We ran r²SCAN on Fe2CoMn3 [P2/m] (on the lattice of Fe2CoPt3) and found that its magnetic moment is 3.2 μB/atom.

When Cr7Ga3 [C2/m] is calculated with GGA-PBEsol (remark: doubtful), the magnetic moment is 0.2 μB/atom.

When HNiOF [R3m, #160] (all spins aligned parallel) is calculated with sX-LDA, the magnetic moment is 0.5 μB/atom.

We ran HSEsol on Pt6IrMn [I4/mmm, #139] and found that its magnetic moment is 0.0 μB/atom.

When IrMn3 [Pm-3m, #221] is calculated with r²SCAN, the magnetic moment is 3.2 μB/atom.

We ran MS1 on FeNaF6 [R-3, #148] and found that its magnetic moment is 0.4 μB/atom.

We ran GGA-PBEsol on AuRu4Tb [F-43m, #216] (lattice parameters set to TbMn4Au values) and found that its magnetic moment is 0.9 μB/atom.

When MoCs2I3Br3 [P-3m1, #164] (under biaxial strain of -2% in the (0001) plane) is calculated with LDA+SOC, the magnetic moment is 0.2 μB/atom.

When cubic GaFeMn2 is calculated with mBEEF, the magnetic moment is 1.7 μB/atom. In the lab, GaFeMn2 (tetragonal Heusler (D0_22-type), I4/mmm) shows a saturation moment per atom of 0.1775 μB (5 K, magnetometry).

We ran BEEF-vdW on Co4HfSc3 [Pmmm, #47] (+1.5% biaxial (001) strain at constant perpendicular cell length) and found that its magnetic moment is 0.2 μB/atom.

When Fe6Si [R-3m, #166] (pressurized to 5 GPa) is calculated with OFR2, the magnetic moment is 1.7 μB/atom.

We ran GGA-PBEsol on manganese(II) nitride (Mn3N2) [I4/mmm, #139] (remark: not the ground state) and found that its magnetic moment is 1.3 μB/atom.